HfNbN<sub>2</sub> (hafnium niobium nitride) (P-6m2) by DFT (r2SCAN) -> volume 11.1 Å³/atom
rhombohedral Bi (R-3m) by DFT-PBEsol -> volume 34.4 Å³/atom; vs measured: volume = 35.07 Å³/atom (78 K, diffraction)
intermetallic ScAg<sub>2</sub>Ga (Fm-3m) by DFT-PBEsol -> volume 17.1 Å³/atom
ordered Al<sub>0.5</sub>In<sub>0.5</sub>P (P-4m2) by GFN1-xTB (tight binding) -> volume 23.8 Å³/atom
half-Heusler LiInSi by DFT-PBEsol -> volume 19.8 Å³/atom
cubic zinc telluride by PET-MAD-S 1.6 (machine-learned potential) -> volume 28.5 Å³/atom; vs measured: volume = 28.22 Å³/atom (diffraction)
KF (Fm-3m) by DFT-PBE -> volume 19.9 Å³/atom; vs measured: volume = 19.11 Å³/atom (diffraction)
intermetallic W<sub>5</sub>Nb<sub>3</sub> (R32) by PET-OMat-S (machine-learned potential) -> volume 17.3 Å³/atom
carbon (C) (R-3m), under an applied pressure of 2 GPa by GFN1-xTB (tight binding) -> volume 8.2 Å³/atom; vs measured: C (Fd-3m) at ambient pressure: volume = 5.67 Å³/atom (323 K, diffraction)
copper vanadium selenide (Cu<sub>3</sub>VSe<sub>4</sub>) (P-43m) by DFT-PBEsol -> volume 21.1 Å³/atom
zinc-blende GaAs (F-43m) by DFT-PBE -> volume 24.0 Å³/atom; vs measured: volume = 22.59 Å³/atom (diffraction)
w-BN (P63mc) by non-SCC DFTB (tight binding) -> volume 6.4 Å³/atom; vs measured: BN (F-43m): volume = 5.91 Å³/atom (diffraction)